We ran DFT (PBEsol) on Y2Cu2GeSn [P3m1] and found that its enthalpy of formation is -0.7 eV per atom.
We ran CHGNet 0.3.0 (machine-learned potential) on cadmium zinc sulfide (Cd$_2$ZnS$_3$) [P3m1] and found that its frequency of the lowest Γ-point optical mode (negative values denote imaginary frequencies) is 35.07 cm-1.
We ran DFT (r2SCAN) on Cu₂InMnSe₄ [I-42m] and found that its enthalpy of formation is -0.6 eV per atom.
We ran rVV10 on Ti$_2$PtS$_2$Se$_4$ [P3m1] (remark: without LO-TO splitting) and found that its highest phonon wavenumber at q = 0 (without LO–TO splitting) is 317 cm-1.
When Ge$_4$Sn$_2$SiC [Pm] is calculated with DFT (PBEsol), the calculated band-gap energy is 0.0 eV.
We ran evGW0@r2SCAN on Ga$_4$Al$_3$PAs$_6$ [R3m] and found that its calculated band-gap energy is 2.1 eV.
We ran DFT (PBEsol) on intermetallic La$_3$Zn$_2$Sn [P4/mmm] and found that its calculated band-gap energy is 0.0 eV.
We ran DFT (r2SCAN) on SiGe [Fmmm] (at 3 GPa) (remark: without LO-TO splitting) and found that its highest phonon wavenumber at q = 0 (without LO–TO splitting) is 520 cm-1. Experiment gives Si0.5Ge0.5 (diamond-type random alloy, Fd-3m) a highest zone-centre phonon of 490 cm⁻¹ (film, 300 K, Raman scattering).
When Rb$_2$KTeH [P4/mmm] (+2% uniaxial strain along [100]) is calculated with r2SCAN+D3(BJ)-ATM (remark: without LO-TO splitting), the highest phonon wavenumber at q = 0 (without LO–TO splitting) is 730 cm-1.
We ran hybrid DFT (HSE06) on half-Heusler VFeSb (at 2.5 GPa) and found that its frequency of the lowest Γ-point optical mode (negative values denote imaginary frequencies) is 232.8 cm-1.
When yttrium scandium indium nitride (YScInN$_3$) [P3m1] (-2.25% biaxial strain in the (10-10) plane, other dimensions held) is calculated with DFT (r2SCAN), the mean nearest-neighbour distance is 2.280 Å, the shortest In nearest-neighbour distance is 2.293 Å and the first-shell In bond distance (max.) is 2.353 Å.
When 3R-InCuO$_2$ is calculated with DFT (r2SCAN), the a is 3.311 Å, the c is 17.39 Å, the mass density is 6.348 g/cm^3, the mean nearest-neighbour distance is 1.923 Å and the mean In–neighbor distance (6 nearest neighbors) is 2.187 Å. In experiments on it, a = 3.29, c = 17.39 Å (3-layer polytype, powder).
When intermetallic CoAgSn$_4$ [P4/mmm] is calculated with DFT (PBEsol), the enthalpy of formation is 0.0 eV per atom.
We ran PBEsol+D3(BJ) on ZnTe [F-43m] (-1.2% uniaxial strain along [001]) and found that its ΔE vs. the undeformed cell is 0.431 meV/atom and its tension-positive uniaxial stress is -0.424 GPa.
When intermetallic TaMo$_8$ [I4/mmm] is calculated with DFT (r2SCAN), the V/N is 16 Å3/atom.
We ran LDA+U on CdZrSeO$_6$ [P312] (remark: without LO-TO splitting) and found that its highest phonon wavenumber at q = 0 (without LO–TO splitting) is 686 cm-1.
When intermetallic Y$_4$ScAl$_5$ [P4/mmm] is calculated with DFT (r2SCAN), the D(E) averaged from about 0.2 eV below to about 0.2 eV above E$_F$ is 0.369 states/eV per atom.
When GaAl$_3$AsBi$_3$ [P3m1] is calculated with hybrid DFT (HSE06) (remark: without LO-TO splitting), the highest phonon wavenumber at q = 0 (without LO–TO splitting) is 348 cm-1.
We ran hybrid DFT (HSE06) on VPt3 [Pm-3m] (-2% uniaxial strain along [111]) and found that its V/N is 15 Å3/atom. Measurements on unstrained VPt3 (Pm-3m) find a volume of 14.59 Å³/atom (diffraction).
We ran HISS on CoSb2 [I4/mcm] and found that its D(E) averaged from about 0.2 eV below to about 0.2 eV above E$_F$ is 0.628 states/eV per atom.
We ran DFT (PBEsol) on ZnBe4S2Se3 [Imm2] and found that its low-frequency dielectric constant is 8.
When Ti$_2$S$_3$ (dititanium trisulfide) [C2/m] is calculated with DFT (r2SCAN), the enthalpy of formation is -1.6 eV per atom.
When Ga$_2$Se$_2$Te [R3m] is calculated with HISS, the calculated band-gap energy is 0.0 eV.
When Y$_2$Mn$_2$CoCuGe$_4$ [C222] is calculated with optB88-vdW, the D(E) averaged from about 0.2 eV below to about 0.2 eV above E$_F$ is 0.612 states/eV per atom and the maximum spin magnetic moment on a single atom is 3.004 μ_B.